Within r2SCAN, Al2In2PAs3 in C2/m is found to have a cell volume per atom of 20.0 Å^3/atom.

HfTiSi in P4/nmm was studied in PBEsol, where its cell volume per atom equals 16.7 Å^3/atom.

GeO2 in I-42d was studied in r2SCAN, where its cell volume per atom equals 16.0 Å^3/atom. As measured, GeO2 (P42/mnm) has a volume of 9.23 Å³/atom (diffraction).

ZnTe was studied in SG4, where its cell volume per atom equals 27.9 Å^3/atom. When it is measured, the volume is 28.22 Å³/atom (diffraction).